DFT-PBEsol predicts that a neutral In vacancy in In2GaAs3 in Cm (30-atom cell) (remark: doubtful) has a net spin moment of the cell of 0.235 μB and a largest spin moment on one atom of 0.040 μB.

DFT-PBE predicts that Ta substituting for Nb in HfNbN2 in P-6m2 (11.1% Ta) has a density of states within about 0.4 eV of the Fermi level of 0.359 states/eV per atom.

LAK predicts that AlGa3Sb4 in P-43m has a volume of 30.7 Å³ per atom.

PET-OMat-S+D3(BJ) (machine-learned potential) predicts that MnBiSbTe4 in R3m has a volume of 30.0 Å³ per atom.

PET-MAD-S 1.6 (machine-learned potential) gives SnHf in P213 a volume of 22.3 Å³ per atom. Measurements on it find a volume of 21.88 Å³/atom (diffraction).

DFT-PBEsol gives a 2D slab of BiSbTeSe2 a mean distance to the nearest neighbour of 2.868 Å, a height between the outermost atoms of 7.400 Å, a lattice constant a of 4.133 Å, a lattice constant b of 7.146 Å, a mean distance from Te to its 3 nearest neighbours of 3.034 Å and a mean distance from Se to its 3 nearest neighbours of 2.879 Å.

DFT-PBE predicts that the (10-10) IrRu surface in P-3m1 (film 4.7 angstroms in thickness) (remark: doubtful: it includes the strain energy of another functional's geometry) has a surface energy of 2.90 J/m².

DFT-PBE gives neutral Mo on the S site (site 3 of 4) in ordered W0.75Mo0.25S2 in Pmm2 (relative to the pure elements, supercell of 24 atoms) (remark: doubtful: it includes the strain energy of another functional's geometry) a defect formation energy of 5.07 eV.

HSE06@PBE predicts that a thin film exposing the (110) face of AlP (aluminum phosphide) (t ≈ 12 Å, outermost P atoms replaced with N) has a theoretical smallest direct gap of 1.318 eV.

WC predicts that rock-salt ScN in Fm-3m has an energy of formation of -2.12 eV per atom. Experiment gives it a formation enthalpy of -297.9 kJ/mol (NaCl type, 298 K).

DFT (LDA) predicts that neutral Te on the Hg site in HgCdMg2Te4 in Pm (relative to the pure elements, supercell of 32 atoms) (remark: doubtful: it includes the strain energy of another functional's geometry) has a defect formation energy of 1.71 eV.

SCAN predicts that CsCl-type CdSr has a volume of 32.3 Å³ per atom. Measurements on it find a volume of 32.07 Å³/atom (diffraction).